{"compound": "ordered Mo0.5W0.5Si2", "space_group": "Cmmm", "system": "neutral molybdenum antisite on the tungsten site (Mo_W), 36-atom cell", "method": "r²SCAN+rVV10", "density of states within about 0.4 eV of the Fermi level [states/eV per atom]": 0.094}
{"compound": "CdBe4Se5", "space_group": "I-4m2", "system": "(100) surface, 7.4 Å film", "method": "LAK", "electron affinity [eV]": 3.13}
{"compound": "fcc ytterbium(001)", "space_group": "Fm-3m", "system": "10.7 Å film", "method": "RPBE", "remark": "doubtful: it includes the strain energy of another functional's geometry", "surface energy [J/m²]": 0.50}
{"compound": "iridium", "system": "(001)-oriented slab, about 10 Å thick", "method": "DFT-PBEsol", "work function [eV]": 5.70}
{"compound": "ordered Sb2Se1.5S0.5Te", "space_group": "Pm", "method": "PBE+D3(BJ)", "volume [Å³ per atom]": 27.4}
{"compound": "Ag4Al3GaSe4Te4", "space_group": "C2", "method": "DFT-PBE", "hole mass (harmonic mean over directions) [m_e]": 0.260}
{"compound": "Ta2ZrC3(001)", "space_group": "Immm", "system": "19.3 Å film", "method": "DFT-PBE", "mean distance to the nearest neighbour [Å]": 2.232, "distance between the film's outermost nuclei [Å]": 17.80, "shortest distance between two atoms [Å]": 2.118}
{"compound": "Al2BAs3", "space_group": "P3m1", "method": "DFT-PBE", "lattice constant a [Å]": 3.843, "lattice constant c [Å]": 9.574, "density [g/cm³]": 3.927, "mean distance to the nearest neighbour [Å]": 2.287, "shortest distance between two atoms [Å]": 2.089}
{"compound": "AgCuAl2", "space_group": "Pmmm", "system": "(110) surface, 4.1 Å film", "method": "DFT (LDA)", "remark": "doubtful: it includes the strain energy of another functional's geometry", "surface energy [J/m²]": 1.38}
{"compound": "3R-molybdenum disulfide", "system": "isolated sheet, 3 layers", "method": "LDA (VWN)", "computed smallest direct gap [eV]": 1.612}
{"compound": "Ga2InSb3", "space_group": "Cm", "method": "DFT-PBE", "remark": "doubtful: it relaxed to a cell whose proportions differ from the given one's by over 8%", "shear modulus (Hill average) [GPa]": 24.43, "Young's modulus (Hill average) [GPa]": 61.34, "Poisson's ratio (Hill average)": 0.255, "Vickers hardness (empirical estimate) [GPa]": 3.689, "longitudinal speed of sound in a polycrystal [km/s]": 3.730, "transverse speed of sound in a polycrystal [km/s]": 2.138}
{"compound": "hexagonal lanthanum oxide", "space_group": "P-3m1", "method": "HSE06@PBE", "computed widest gap near the Fermi level [eV]": 5.598, "computed gap between filled and empty levels [eV]": 5.598, "measured": "band gap = 5.4 eV (single crystal, optical absorption edge)"}
{"compound": "Al3GaO6", "space_group": "Cm", "method": "HSEsol", "computed widest gap near the Fermi level [eV]": 5.747, "computed gap between filled and empty levels [eV]": 5.747, "measured": "Al3GaO6 (alloy, R-3c): band gap = 7.88 eV (film, XPS energy-loss onset)"}
{"compound": "barium antimonate(11-20)", "space_group": "P-31m", "system": "5.4 Å film", "method": "MACE-MPA-0 (machine-learned potential)", "surface energy [J/m²]": 0.85}
{"compound": "Pt2NiTe3", "space_group": "C2/m", "system": "(001) surface, 7.6 Å film", "method": "DFT-PBEsol", "mean distance to the nearest neighbour [Å]": 2.487, "distance between the film's outermost nuclei [Å]": 7.288}
{"compound": "CuSn", "system": "(10-10)-oriented slab, about 7 Å thick, with Au for the outermost Sn", "method": "DFT-PBE", "density of states within about 0.2 eV of the Fermi level [states/eV per atom]": 0.454}
{"compound": "CuCo4(001)", "space_group": "Immm", "system": "18.2 Å film", "method": "DFT (r2SCAN)", "work function [eV]": 4.22}
{"compound": "ruthenium", "system": "(0001)-oriented slab, about 8 Å thick", "method": "DFT-PBEsol", "lattice constant a [Å]": 2.691, "mean distance to the nearest neighbour [Å]": 2.567, "height between the outermost atoms [Å]": 6.219}
{"compound": "PbZnPd6", "space_group": "P4/mmm", "system": "neutral palladium antisite on the lead site (Pd_Pb), 32-atom cell", "method": "DFT (r2SCAN)", "density of states within about 0.4 eV of the Fermi level [states/eV per atom]": 0.846}
{"compound": "Zr2PbMgS6", "space_group": "Pm", "system": "neutral lead self-interstitial (Pb_i), 30-atom cell", "method": "HSE06@PBE", "computed widest gap near the Fermi level [eV]": 1.155, "computed gap between filled and empty levels [eV]": 1.104}
{"compound": "HfC", "space_group": "I4/mmm", "system": "P substituting for C, under -0.8% of biaxial strain in the (001) plane, 1 in 16", "method": "DFT-PBE", "lattice constant a [Å]": 3.260, "lattice constant c [Å]": 4.722, "mean distance from the doped site to its 6 nearest neighbours [Å]": 2.439, "change in volume per atom [%]": 1.274}
{"compound": "Co2GeSi", "space_group": "C2/m", "system": "(100) surface, 11.6 Å film", "method": "DFT (r2SCAN)", "work function [eV]": 4.50}
{"compound": "HfSTe", "space_group": "P3m1", "system": "isolated sheet, 3 layers", "method": "LDA+SOC", "remark": "doubtful", "work function [eV]": 5.07}
{"compound": "TiGeSi(001)", "space_group": "C2/c", "system": "8.6 Å film", "method": "DFT-PBEsol", "work function [eV]": 3.89}